Calculated properties

Compound & Space group & System & Method & Remark & Calculated E_g [eV] & expt. \\
\hline
Cu3LaBa2O7 & Pmmm & - & vdW-DF2 & - & 0.00 & - \\
V2MnO6 & C2/m & P = 8 GPa & LDA & - & 0.00 & - \\
VTiC2 & R-3m & +1% (11-20) biaxial strain & PBE & - & 0.00 & - \\
ordered Hf0.25Zr0.25Ti0.5O2 & P2 & uniaxial [010] strain of +1.5% & mBJ & - & 3.99 & - \\
In2CuLiSe4 & I-4 & - & PBE+D3 & - & 0.41 & In2CuLiSe4 (alloy, I-42d): band gap = 1.5 eV \\
CuPt-type In0.5Ga0.5P & - & +1.5% strain along [0001], no Poisson relaxation & PBEsol & - & 0.56 & unstrained In0.5Ga0.5P (CuPt-ordered, R3m): band gap = 1.85 eV (298 K, ordered alloy, smallest gap observed) \\
BiAsS2 & P3m1 & with the lattice vectors of BiAsSe2 & HSE06 & - & 0.00 & - \\
ordered Ca0.5Sr0.5SnSe3 & Imm2 & - & HSEsol & - & 0.30 & - \\
LuLaO3 & P3m1 & +1.5% (0001) biaxial strain & GW (G0W0@PBE) & doubtful: the result may have an error that comes from the set-up or the analysis & 5.18 & unstrained LuLaO3 (perovskite, Pnma): optical gap = 5.6 eV \\
rock-salt BaSe & Fm-3m & +2.4% biaxial (001) strain at constant perpendicular cell length & GW (G0W0@PBE) & - & 3.26 & unstrained BaSe (Fm-3m): band gap = 3.6 eV \\
Y2ScInN4 & Cm & - & LDA (VWN) & - & 0.87 & - \\
ordered BaZr0.5Ti0.5O3 & Pmm2 & uniaxial [001] strain of +0.75% & HSE06 & - & 3.90 & unstrained BaZr0.5Ti0.5O3 (alloy, Pm-3m): band gap = 3.3 eV (diffuse reflectance) \\
SrCaHf2O6 & P4/mmm & - & HSE06 & - & 5.34 & - \\
GaAlAs2 & F-43m & - & PBE0@PBE & - & 2.29 & - \\
AlLuSc2O6 & R3 & with the lattice vectors of Sc2BiAlO6 & HSE06 & - & 6.15 & - \\
ordered Sn0.5Ge0.25Si0.25 & R3m & +3.6% biaxial (0001) strain at constant perpendicular cell length & PBE0 & - & 0.74 & - \\
ZrSiO4 & P21/c & - & HSE06 & - & 4.28 & ZrSiO4 (body-centred tetragonal, I41/amd): band gap = 6.5 eV (approximate) \\
In3PAsSb & Imm2 & - & RPBE+D3 & - & 0.00 & - \\
ordered ZrS1.5Se0.5 & P3m1 & - & PBE0@PBE & - & 2.01 & - \\
berndtite (SnS2) & P-3m1 & P = 1.5 GPa & HSE06 & - & 1.70 & SnS2 (2H polytype, hexagonal layered, P-3m1) at ambient pressure: band gap = 2.48 eV (single crystal, 0 K, FTIR optical absorption) \\
SnZnS2 & P4mm & - & HSE06 & - & 0.00 & - \\
Ga2PAs & Cm & on the lattice of In2PAs & LAK & - & 0.16 & unstrained Ga2PAs (alloy, F-43m): band gap = 2.0 eV (300 K) \\
HgZnSeTe & R3m & -2% uniaxial strain along [0001] & SCAN & - & 0.00 & - \\
TaTiN & Cmmm & sheared by +5.4% between the [100] and [001] axes & PBE & - & 0.00 & - \\
VNaS3 & R3c & - & PBEsol & - & 0.28 & - \\
LaNiGa2 & Cmmm & +1.5% biaxial strain in the (001) plane & LDA & - & 0.00 & - \\
ZrSi3C4 & P3m1 & with the lattice vectors of TiSi3C4 & PBE & - & 0.75 & - \\
CoTiSi & P-62m & -2.4% (11-20) biaxial strain & PBE & - & 0.00 & - \\
AlSb & F-43m & -1% uniaxial strain along [111] & HSE06@PBE & - & 1.66 & unstrained AlSb (zincblende, F-43m): band gap = 1.62 eV \\
ScInO3 & P63/mmc & - & PBEsol & - & 2.35 & - \\
KLiTaNbO6 & R3 & - & HSE06@PBE & - & 4.58 & - \\
ordered Ge0.5Si2Sn0.5C2 & P3m1 & +1.6% (11-20) biaxial strain & LDA & - & 0.00 & - \\